YbCl₂ (ytterbium(II) chloride) (Pbca, no. 61) was studied in HSE06+D3, where its volume equals 25 Å³/atom. Experiment gives it a volume of 25.61 Å³/atom (diffraction).
Within BLYP, trigonal tellurium is found to have a volume of 47 Å³/atom. As measured, Te (P3121) has a volume of 33.94 Å³/atom (diffraction).